DFT (r2SCAN) predicts that AgBr₃ (space group R3̄m, rhombohedral) has a calculated minimum vertical band gap of 0.453 eV.
r2SCAN+rVV10 predicts that In₃PAs₂ (space group I4̄m2, tetragonal) has a calculated minimum vertical band gap of 0.347 eV. When In3PAs2 (alloy, F-43m) is measured, the band gap is 0.7 eV (0 K, transmission edge and photoluminescence).
HSE12s gives BaZrP₂ (112̄0) (space group R3̄m, rhombohedral) (thickness t = 3.9 Å) a calculated minimum vertical band gap of 1.699 eV.
hybrid DFT (HSE06) predicts that Ba₂MgBi₂ (110) (space group Cmc2₁, orthorhombic) (thickness t = 9.6 Å) has a calculated minimum vertical band gap of 0.962 eV.
DFT (LDA) gives the (001) surface of CoAsTe (space group P213) (11.8 Å film) (remark: doubtful: the gap is so narrow that the bands may be crossed or inverted) a calculated minimum vertical band gap of 0.135 eV.
HISS gives Cu₂HgGeS₃Se (010) (space group Cm, monoclinic) (thickness t = 11.7 Å) a calculated minimum vertical band gap of 2.081 eV.
DFT (PBEsol) predicts that the (100) surface of YAgS2 (space group C2) (6.6 Å film) has a calculated minimum vertical band gap of 2.155 eV.
HSEsol predicts that a film with its surfaces parallel to the (010) planes of caesium selenide (thickness ~10 Å, Tl replacing the outermost Cs atoms) has a calculated minimum vertical band gap of 2.699 eV.
hybrid DFT (HSE06) gives a film with its surfaces parallel to the (112̄0) planes of PbSnTe₂ (~9 Å slab cut parallel to {110} of the cubic parent structure, with Se occupying the outermost Te sites) a calculated minimum vertical band gap of 1.187 eV.
sX-LDA gives RbAlSbH (space group R3m, rhombohedral) a calculated minimum vertical band gap of 1.978 eV.
HISS gives Rb₃BAs₂ (110) (space group C2/c, monoclinic) (thickness t = 19.5 Å) a calculated minimum vertical band gap of 1.986 eV.
HSE06+D3(BJ) predicts that Hf₂ZrSnS₈ (space group Pm, monoclinic) has a calculated minimum vertical band gap of 2.000 eV.
DFT (r2SCAN) gives CsBeBr₃ (010) (space group Cmc2₁, orthorhombic) (thickness t = 21.4 Å) (remark: doubtful: the cells may differ in a second way, such as a distortion that only some of them made, so their differences needn't come from the stated change) a calculated minimum vertical band gap of 5.328 eV.
HSEsol predicts that a two-dimensional crystal of LaTlI (space group P3̄m1, trigonal) (number of layers: 2) has a calculated minimum vertical band gap of 1.289 eV.
hybrid DFT (HSE06) gives Cd₅ZnO₆ (010) (space group C2/m, monoclinic) (thickness t = 14.7 Å) a calculated minimum vertical band gap of 0.699 eV.
WC gives the (110) surface of Ba4Bi2S (space group C2/m) (8.9 Å film) a calculated minimum vertical band gap of 0.787 eV.
HISS gives RaMg2S3 (space group Immm) a calculated minimum vertical band gap of 4.083 eV.
hybrid DFT (HSE06) predicts that KLiCu₂Cl₄ (space group I222, orthorhombic) has a calculated minimum vertical band gap of 4.542 eV.
GW (G0W0@PBEsol) gives NaLiTe (010) (space group Pnma, orthorhombic) (thickness t = 4.6 Å) a calculated minimum vertical band gap of 3.949 eV.
sX-LDA predicts that Ag₂HgSI₂ (space group Cmc2₁, orthorhombic) has a calculated minimum vertical band gap of 2.148 eV.
rVV10 gives a sheet of InGeS3 (space group P-31m) (4 layers) a calculated minimum vertical band gap of 1.281 eV.
HISS+SOC predicts that tellurium (010) (space group P2₁2₁2₁, orthorhombic) (thickness t = 8.5 Å) has a calculated minimum vertical band gap of 0.997 eV. Experimentally, bulk Te (P3221) has a band gap of 0.33 eV.
HISS predicts that InGa₄As₂Sb₃ (space group I4̄m2, tetragonal) has a calculated minimum vertical band gap of 0.725 eV and a direction-averaged hole mass mh (harmonic mean) of 0.101 m0.
HSEsol+SOC gives AgBi₂O₃F (010) (space group P2₁/m, monoclinic) (thickness t = 7.1 Å) a calculated minimum vertical band gap of 3.416 eV.
DFT (r2SCAN) predicts that sphalerite zinc telluride (110) (thickness t = 4.3 Å) has a calculated minimum vertical band gap of 2.755 eV. In experiments on bulk ZnTe (cubic, F-43m), the band gap is 2.26 eV (300 K).
DFT (PBEsol) predicts that ordered Cd₀.₆Zn₀.₄S (space group C2, monoclinic) has a calculated minimum vertical band gap of 1.327 eV.
DFT (LDA) predicts that SrGeN₂ (001) (space group P2₁/c, monoclinic) (thickness t = 13.1 Å) has a calculated minimum vertical band gap of 1.550 eV.
HISS+SOC gives ZnInNO (010) (space group Pmc2₁, orthorhombic) (thickness t = 5.8 Å) (remark: doubtful: the cells may differ in a second way, such as a distortion that only some of them made, so their differences needn't come from the stated change) a calculated minimum vertical band gap of 2.651 eV.
HSEsol+SOC predicts that BaZnTiSe₄ (space group P4/nbm, tetragonal) has a calculated minimum vertical band gap of 2.925 eV.
HSEsol gives the (100) surface of AgCuIn2Se4 (space group I-42m) (14.8 Å film) a calculated minimum vertical band gap of 0.821 eV. In experiments on AgCuIn2Se4 (alloy, I-42d), the band gap is 1.14 eV (film, optical absorption).
DFT (PBEsol) gives CaLaCuTe₃ (010) (space group P2₁/m, monoclinic) (thickness t = 6.4 Å) a calculated minimum vertical band gap of 0.667 eV.
hybrid DFT (HSE06) gives GeO (space group Pca21) a calculated minimum vertical band gap of 2.796 eV and a direction-averaged hole mass mh (harmonic mean) of 0.917 m0.